DFT results

Q: What does HSEsol give for tetragonal scheelite bismuth vanadate (I41/a)?
A: The volume is 12 Å³/atom.
Experiment gives BiVO4 (Pbcn) a volume of 13.51 Å³/atom (diffraction).

Q: What does M06-2X give for ordered GaP0.5As0.25Sb0.25 (P3m1)?
A: The theoretical smallest direct gap is 2.770 eV.

Q: What does HISS give for In5PAs2Sb2 (C2/m)?
A: The volume is 24 Å³/atom.

Q: What does rSCAN give for BaLaZn2Sb2 (P-3m1)?
A: The density of states within about 0.2 eV of the Fermi level is 0.552 states/eV per atom.

Q: What does HSE06 give for indium bismuthide (P4/nmm) ((001)-plane biaxial strain: +2.4%) (remark: doubtful)?
A: The density of states within about 0.2 eV of the Fermi level is 0.251 states/eV per atom and the energy relative to the unstrained cell is 6.649 meV/atom.

Task: estimate the PBEsol result for MnAu2Ga (Fm-3m) ([110] axis strained uniaxially by +1.2%).
Answer: lowest optical phonon at the zone centre (negative if imaginary) 81.04 cm⁻¹

Task: estimate the r²SCAN result for PbCdSn2Se4 (P2/m).
Answer: formation energy -0.5 eV/atom

Q: What does DD-r²SCANH give for ordered AgBr0.5Cl0.5 (Cmmm)?
A: The theoretical smallest direct gap is 3.589 eV.